HSE06 predicts that cobalt metastannate in R-3, no. 148 (-3% uniaxial strain along [0001]) has a mean ε_trans of 0.683 %. MACE-MPA-0 (machine-learned potential) predicts that CoMoAs2 in P63/mmc, no. 194 has a bulk elastic modulus of 180 GPa. As measured, unstrained Sb4Te3 (R-3m) has a volume of 31.50 Å³/atom (293 K, diffraction). r2SCAN+D3(BJ) predicts that Sb4Te3 in R-3m, no. 166 (+1.2% uniaxial strain along [0001]) has a mean atomic volume of 32.3 Å³ per atom. r2SCAN+D3(BJ) predicts that Na2PdI6 in R-3, no. 148 has a formation enthalpy of -0.97 eV/atom. OFR2 predicts that MnCo5Ga2 in I4/mmm (remark: doubtful: it includes the strain energy of another functional's geometry) has a formation enthalpy of -0.15 eV/atom. When MoGe2 (phase not stated) is measured, the band gap is 0 eV (metallic, no gap). N12-SX predicts that β-MoGe2 in I4/mmm has a calculated electronic band gap of 0.00 eV. r2SCAN gives ZrW2NbC4 in C2/m, no. 12 (+0.8% biaxial strain in the (001) plane) a longest Nb–neighbour distance in the first coordination sphere of 2.295 Å and a relative change in the (001) interplanar spacing of -0.478 %. r2SCAN+D3(BJ) predicts that Zr2I4BrCl in Pm, no. 6 (at 6 GPa) has a longest I–neighbour distance in the first coordination sphere of 2.851 Å and a (V − V0)/V0 of -20.73 %.